When Co6H (space group R-3) is calculated with DFT-r2SCAN, the net spin moment is 1.49 μ_B/atom.
We ran r2SCAN+rVV10 on orthorhombic ordered Ba0.5Sr0.5I2 (space group Imma, no. 74) and found that its calculated band gap is 4.13 eV.
We ran DFT-r2SCAN on trigonal Pd2CuGa6 (space group P-3m1, no. 164) and found that its net spin moment is 0.00 μ_B/atom.
We ran r2SCAN+U on Na3CrO4 (space group I-42m) and found that its calculated minimum direct energy gap is 0.70 eV.
We ran DFT-r2SCAN on orthorhombic K2PdPo2 (space group Immm, no. 71) and found that its heat of formation is -0.78 eV atom⁻¹.
When triclinic (AsCl3)(AsOCl3) (space group P-1, no. 2) is calculated with PBE+D3, the net spin moment is 0.00 μ_B/atom.
We ran r2SCAN+U on CdVF4 (space group P2/c) and found that its ρ_calc is 4.87 g/cm3 and its energy above the lowest-energy combination of other phases is 38 meV/atom.
We ran r2SCAN+U on orthorhombic Cr3TeO8 (space group Immm, no. 71) and found that its mean atomic volume is 10.2 Å3/atom.
We ran r2SCAN+rVV10 on tetragonal Sr2PtH2 (space group I4/mmm, no. 139) and found that its ρ_calc is 6.47 g/cm3, its energy above the lowest-energy combination of other phases is 105 meV/atom and its atomization energy per atom is 3.58 eV atom⁻¹.
When tetragonal BaNiC2 (space group P4/nmm, no. 129) is calculated with r2SCAN+rVV10, the net spin moment is 0.00 μ_B/atom.
Measurements on HoNiC2 (Amm2) find a volume of 11.90 Å³/atom (diffraction). We ran DFT-PBE on orthorhombic HoNiC2 (space group Amm2, no. 38) and found that its mean atomic volume is 12.1 Å3/atom.
When rhombohedral ordered BSe0.25S0.75 (space group R-3m, no. 166) is calculated with DD-r2SCANH with spin-orbit coupling, the offset of the lowest direct gap above the band gap computed with DD-r²SCANH is 0.10 eV.
We ran DFT-r2SCAN on orthorhombic CuMn6AsTe5 (space group Amm2, no. 38) and found that its net spin moment is 0.00 μ_B/atom.
We ran r2SCAN, by a search for non-collinear orders on MnAlB (space group Cmcm) and found that its net moment μ_net with unconstrained spin directions is 0.00 μB per formula unit.
In experiments on NbI5 (phase not stated), the formation enthalpy is -268.6 kJ/mol, or -0.464 eV/atom (298 K). We ran optB86b-vdW on hexagonal NbI5 (niobium pentaiodide) (space group P6_3/mmc, no. 194) and found that its heat of formation is -0.34 eV atom⁻¹.
We ran r2SCAN+rVV10 on V2Te2O7F2 (space group P-1) and found that its maximum local moment m_max is 0.69 μB, its spontaneous magnetization is 0.00 T and its energetic preference for ferromagnetism over the lowest-lying alternative ordering is -1 meV per magnetic atom.
When orthorhombic CsCdAuO2 (space group Cmme, no. 67) is calculated with r2SCAN+rVV10, the ρ_calc is 7.61 g/cm3, the energy above the lowest-energy combination of other phases is 93 meV/atom and the atomization energy per atom is 3.33 eV atom⁻¹.
We ran DFT-r2SCAN on monoclinic BeSO4 (beryllium sulfate) (space group Pc, no. 7) and found that its net spin moment is 0.00 μ_B/atom.
When trigonal Ga2HfS4 (space group P3m1, no. 156) is calculated with DFT-HSE06, the calculated minimum direct energy gap is 2.37 eV.
We ran r2SCAN+rVV10 on trigonal Rb3ScNb2O8 (space group P-3m1, no. 164) and found that its modulus of rigidity (G) is 30 GPa and its Young modulus is 76 GPa.
We ran DFT-PBE on Co2Sb3As3 (space group R-3) and found that its mean atomic volume is 20.6 Å3/atom.
We ran DFT-r2SCAN on rhombohedral LuAlCl6 (space group R3, no. 146) and found that its ε_elec from r2SCAN is 2.96.
We ran DFT-r2SCAN on orthorhombic Na2PtS2 (space group Immm, no. 71) and found that its ρ_calc is 5.09 g/cm3, its energy above the lowest-energy combination of other phases is 17 meV/atom and its atomization energy per atom is 3.76 eV atom⁻¹.
Measurements on Bi2GeTe4 (R-3m) find a band gap of 0.18 eV. We ran HSE06 with spin-orbit coupling on rhombohedral Bi2GeTe4 (space group R-3m, no. 166) and found that its calculated band gap is 0.00 eV.